Calculated properties

With r²SCAN+rVV10, we obtain for AlZr2CsSiTe2 (I-4m2, No. 119) a volume of 26 Å³ per atom. Calculations on Ta4Ti4Sc17C21 (P-1, No. 2) with r²SCAN yield a volume of 13 Å³ per atom. With r²SCAN, we obtain for Zr6SiSb2 (P-6, No. 174) a volume of 22 Å³ per atom. Calculations on Cu3LaO4 (Pm-3n, No. 223) with r²SCAN yield a volume of 12 Å³ per atom. Calculations on Cu5Sm2Ba4SbO14 (P4/mbm, No. 127) with r²SCAN yield a volume of 14 Å³ per atom. With r²SCAN, we obtain for PbPt2Sb (Pmmn, No. 59) a volume of 22 Å³ per atom. Calculations on CoNaP (P4/nmm, No. 129) with r²SCAN yield a volume of 16 Å³ per atom. With HSE06, we obtain for SnZr2O5 (C2/c, No. 15) a volume of 14 Å³ per atom. Calculations on CsHf16Si16Sb8Te8 (C2/m) with r²SCAN+rVV10 yield a volume of 24 Å³ per atom. With r²SCAN+rVV10, we obtain for Ba3Li4Si2N6 (C2/m, No. 12) a volume of 13 Å³ per atom. Calculations on AlPt4Te4Br3 (P-3m1, No. 164) with r²SCAN+rVV10 yield a volume of 31 Å³ per atom. With r²SCAN, we obtain for Ga2Pt5Si8 (I4/m, No. 87) a volume of 16 Å³ per atom. With PBE0, we obtain for lithium zirconium oxide (Fddd, No. 70) a volume of 10 Å³ per atom. Calculations on Ni4ScP3 (P4/mmm, No. 123) with r²SCAN yield a volume of 12 Å³ per atom. With r²SCAN, we obtain for IrBa2Si3 (P6/mmm, No. 191) a volume of 26 Å³ per atom. With r²SCAN, we obtain for ZnSnF6 (R-3) a volume of 13 Å³ per atom. Experimentally, ZnSnF6 (R-3) has a volume of 13.55 Å³/atom (diffraction).